DFT (PBEsol) run on CsCaBrCl2 (P4/mbm, #127) finished: mean electron effective mass = 0.53 electron masses
r2SCAN meta-GGA run on Zn6S2Te3Se (P1) finished: formation energy = -0.7 eV per atom
DFT-LDA run on Y2LuAlS6 (R3) finished: volume = 22 Å³ per atom
HSE06 hybrid DFT run on ordered Ga0.2Al0.8Sb (I-4m2, #119) finished: calculated smallest direct gap = 1.485 eV [experiment: Ga0.2Al0.8Sb (alloy, F-43m): band gap 1.49 eV (300 K, cast ingot, p-type 8.6e17 to 2.8e18 cm-3, optical)]
DFT (PBEsol) run on intermetallic Ti3Mo3AgCu (R3, #146) finished: elastic constant C33 = 256.1 GPa, elastic constant C44 = 85.97 GPa, Poisson's ratio (Hill average) = 0.332, longitudinal speed of sound in a polycrystal = 5.777 km/s, transverse speed of sound in a polycrystal = 2.899 km/s, elastic Debye temperature = 391.3 K
HSE12s run on ScZr4Zn (Cmmm), on the lattice of ScZr4Mg finished: density of states within about 0.2 eV of the Fermi level = 0.705 states/eV per atom
optPBE-vdW run on NaCuO (sodium copper oxide) (I4/mmm, #139) finished: calculated smallest direct gap = 1.567 eV
HSE06 hybrid DFT run on intermetallic MnPtCoNi5 (P4/mmm, #123) finished: formation energy = -0.2 eV per atom
DFT (PBEsol) run on intermetallic TaNbMo (Imma, #74) finished: resistivity at 300 K = 17 μΩ cm
DFT (PBEsol) run on Rb2CdBr4 (rubidium cadmium bromide) (I4/mmm, #139) finished: formation energy = -1.5 eV per atom
r2SCAN meta-GGA run on AgAuIn2 (Amm2), on the lattice of AgZnIn2 finished: mean distance to the nearest neighbour = 2.752 Å, mean distance from the Au site to its 9 nearest neighbours = 2.900 Å
HSE06 hybrid DFT run on lanthanum diselenide (Immm, #71) finished: calculated smallest direct gap = 2.039 eV
TM run on Hg2SnSiAs4 (I-42m) finished: density of states within about 0.2 eV of the Fermi level = 0.095 states/eV per atom
DFT (PBEsol) run on hafnium germanate (Cmmm, #65), (001)-plane biaxial strain: +3%, cell clamped out of plane finished: lowest optical phonon at the zone centre (negative if imaginary) = 137.9 cm⁻¹
HISS+SOC run on NbPt2Cu (Pmmm), on the lattice of WPt2Cu finished: density of states within about 0.2 eV of the Fermi level = 0.357 states/eV per atom, mean Fermi velocity = 7.921 10⁵ m/s
HSE06 hybrid DFT run on chalcopyrite silver aluminium telluride finished: calculated smallest direct gap = 2.058 eV [experiment: band gap 2.27 eV (300 K, room-temperature measurement quoted from Tell et al.)]
r2SCAN meta-GGA run on rhombohedral nickel trifluoride (R-3c, #167) finished: largest spin moment on one atom = 0.959 μB
MACE-MPA-0 (machine-learned potential) run on Sc3AlN (Cmmm) finished: bulk modulus = 92 GPa
DFT-LDA run on intermetallic Ta3Mo4 (R3m, #160) finished: density of states within about 0.2 eV of the Fermi level = 0.526 states/eV per atom
DFT-LDA run on AgGa3P2Se2 (P-4m2, #115) finished: hole mass (harmonic mean over directions) = 0.184 m_e
HSE06 hybrid DFT run on intermetallic TaW5Ti2 (I4/mmm, #139) finished: lowest optical phonon at the zone centre (negative if imaginary) = 121.1 cm⁻¹
HSE06 hybrid DFT run on Fr2RbH3 (francium rubidium hydride) (I4/mmm, #139), (100)-plane biaxial strain: -3%, cell clamped out of plane finished: calculated band gap = 3.0 eV
PBEsol+DMFT run on Zr3Co4Zn (R-3m) finished: largest lasting moment of a d shell in the paramagnet = 0.537 μB, largest instantaneous moment of a d shell = 1.501 μB, mass enhancement of the quasiparticles = 1.785
HSE06 hybrid DFT run on ordered PbSe0.8Te0.2 (R-3m, #166), at 6 gigapascals finished: calculated smallest direct gap = 0.483 eV
EAM (force field) run on intermetallic Mg2PtCu (Fm-3m, #225) finished: bulk modulus = 107 GPa
r2SCAN meta-GGA run on monoclinic Ba2BiTaO6, uniaxial strain ∥ [001]: +2%, transverse dimensions constant finished: mean distance to the nearest neighbour = 2.186 Å, shortest distance from O to its first shell of neighbours = 1.998 Å, longest distance from O to its first shell of neighbours = 2.007 Å
r2SCAN meta-GGA run on TaCuGe2 (tantalum copper germanide) (P4/mmm, #123) finished: volume = 15 Å³ per atom
r2SCAN meta-GGA run on FeSi-type manganese monosilicide finished: lowest optical phonon at the zone centre (negative if imaginary) = 193.4 cm⁻¹
DFT (PBEsol) run on ordered Hf0.5Zr0.5Mo2 (F-43m, #216), at the lattice parameters of HfZrCo4 (remark: without LO-TO splitting) finished: highest zone-center phonon frequency = 554 cm⁻¹
HSE06 hybrid DFT run on δ′-dititanium nitride, (001)-plane biaxial strain: +2%, cell clamped out of plane finished: calculated band gap = 0.0 eV
DFT (PBEsol) run on Sc3RhIn3Si2 (scandium rhodium indium silicide) (P-62m, #189) finished: lowest optical phonon at the zone centre (negative if imaginary) = 107.9 cm⁻¹, resistivity from phonons at 300 K (in the basal plane) = 30.30 μΩ cm, resistivity from phonons at 300 K (along c) = 35.52 μΩ cm, electron-phonon coupling constant λ = 0.220, electrons' mean free path at 300 K = 9.505 nm
r2SCAN meta-GGA run on CaMgS2 (calcium magnesium sulfide) (P4/mmm, #123) finished: calculated smallest direct gap = 2.981 eV